Benchmark for KAuTe (P63/mmc)

### Volume
| source | value | notes |
|---|---|---|
| optB86b-vdW | 30.73 Å³/atom | calculated |
| r²SCAN+rVV10 | 30.34 Å³/atom | calculated |
| PBEsol+D3(BJ) | 28.22 Å³/atom | calculated |
| mBEEF | 31.63 Å³/atom | calculated |
| r2SCAN | 31.37 Å³/atom | calculated |
| PBE | 32.85 Å³/atom | calculated |
| PET-MAD-S 1.6 (machine-learned potential) | 31.32 Å³/atom | calculated |
| LDA | 28.91 Å³/atom | calculated |
| HSE06+D3 | 28.61 Å³/atom | calculated |
| HSEsol | 30.56 Å³/atom | calculated |
| HSE06 | 31.93 Å³/atom | calculated |
| PBEsol | 30.7 Å³/atom | calculated |
| PET-OMAD-S (machine-learned potential) | 30.76 Å³/atom | calculated |
| HSE12s | 31.57 Å³/atom | calculated |
| expt. | 30.36 Å³/atom | diffraction |

### Lattice constant a
| source | value | notes |
|---|---|---|
| r2SCAN | 4.714 Å | calculated |
| PBEsol | 4.666 Å | calculated |
| expt. | 4.646 Å | diffraction |

### Lattice constant c
| source | value | notes |
|---|---|---|
| PBEsol | 9.77 Å | calculated |
| r2SCAN | 9.785 Å | calculated |
| expt. | 9.744 Å | InNi2 (filled NiAs) type |